{"compound": "cubic BaTiO3", "space_group": "Pm-3m", "method": "r2SCAN0", "volume per atom [Å3/atom]": 12, "expt.": "volume 13.14 Å³/atom (298 K, diffraction)"}
{"compound": "Al1 Mg1 O4 Sc1", "space_group": "Imma", "method": "HSE", "volume per atom [Å3/atom]": 11}
{"compound": "Bi1 Sb2 Se4", "space_group": "Cmcm", "method": "r2SCAN+rVV10", "volume per atom [Å3/atom]": 27}
{"compound": "CoGa3", "space_group": "P42/mnm", "method": "r²SCAN", "volume per atom [Å3/atom]": 15, "expt.": "volume 15.60 Å³/atom (diffraction)"}
{"compound": "Ir7Pt", "space_group": "Fm-3m", "method": "r2SCAN+rVV10", "volume per atom [Å3/atom]": 14}
{"compound": "Cu5 Rb1 S3", "space_group": "Pmma", "method": "r²SCAN", "volume per atom [Å3/atom]": 18}
{"compound": "Cr4 S8 Sn1", "space_group": "F-43m", "method": "r2SCAN+U", "volume per atom [Å3/atom]": 20}
{"compound": "Bi8 Pd3 Rh1", "space_group": "P2/m", "method": "r2SCAN+rVV10", "volume per atom [Å3/atom]": 26}
{"compound": "Pd4 Th1", "space_group": "Imma", "method": "r²SCAN", "volume per atom [Å3/atom]": 18}
{"compound": "Ga2 Ir2 Na1", "space_group": "P4/nmm", "method": "r²SCAN", "volume per atom [Å3/atom]": 18}
{"compound": "Ag2CuSbTe4", "space_group": "I-42m", "method": "r2SCAN+rVV10", "volume per atom [Å3/atom]": 31}
{"compound": "GeSiSe3", "space_group": "P21/c", "method": "r2SCAN+D4", "volume per atom [Å3/atom]": 26}
{"compound": "Ba1 Cr1 O6 Te1", "space_group": "C2", "method": "r²SCAN", "volume per atom [Å3/atom]": 15}
{"compound": "Li2 P2 S6", "space_group": "C2/m", "method": "r2SCAN+rVV10", "volume per atom [Å3/atom]": 20, "expt.": "volume 20.67 Å³/atom (diffraction)"}
{"compound": "Ag1 Li3 S2", "space_group": "Ibam", "method": "r2SCAN+rVV10", "volume per atom [Å3/atom]": 17}
{"compound": "Al1 Ga2 In1 O6", "space_group": "Pna2_1", "method": "r²SCAN", "volume per atom [Å3/atom]": 11}
{"compound": "SrCa(O2)2", "space_group": "P4/mmm", "method": "r²SCAN", "volume per atom [Å3/atom]": 13}
{"compound": "hexagonal delafossite YCuO2", "method": "r²SCAN", "volume per atom [Å3/atom]": 15}
{"compound": "Al4 Co1 Nd1", "space_group": "Pmma", "method": "r²SCAN", "volume per atom [Å3/atom]": 18}
{"compound": "G-phase Nb6Ni16Si7", "method": "r²SCAN", "volume per atom [Å3/atom]": 12}
{"compound": "Ag3 Sn1 Te3", "space_group": "R-3", "method": "r2SCAN+rVV10", "volume per atom [Å3/atom]": 31}
{"compound": "Bi5 La3 Mg1", "space_group": "P6_3/mcm", "method": "r2SCAN+rVV10", "volume per atom [Å3/atom]": 30}
{"compound": "B6 Cd1 Hf1 O18 Sr6", "space_group": "R-3", "method": "r2SCANh", "volume per atom [Å3/atom]": 13}
{"compound": "B1 P1 Si2", "space_group": "I-42d", "method": "r²SCAN", "volume per atom [Å3/atom]": 15}
{"compound": "As3 In4 Te1", "space_group": "I-42m", "method": "r2SCAN+rVV10", "volume per atom [Å3/atom]": 31}
{"compound": "In2 Pt2 Sc1", "space_group": "Pmmn", "method": "r²SCAN", "volume per atom [Å3/atom]": 20}
{"compound": "Na1 O7 V3", "space_group": "C2", "method": "r2SCAN+U", "volume per atom [Å3/atom]": 13}
{"compound": "KYP4O12", "space_group": "C2/c", "method": "r2SCAN+rVV10", "volume per atom [Å3/atom]": 13, "expt.": "volume 12.97 Å³/atom (293 K, diffraction)"}
{"compound": "Hf1 S6 Zr1", "space_group": "Pm", "method": "r2SCAN+rVV10", "volume per atom [Å3/atom]": 21}
{"compound": "YIn(PO4)2", "space_group": "I-4m2", "method": "r²SCAN", "volume per atom [Å3/atom]": 12}
{"compound": "Pb3 Pu1", "space_group": "Pm-3m", "method": "r²SCAN", "volume per atom [Å3/atom]": 29, "expt.": "volume 27.79 Å³/atom (diffraction)"}
{"compound": "B6 O18 Sn1 Sr7", "space_group": "R-3", "method": "r²SCAN", "volume per atom [Å3/atom]": 13}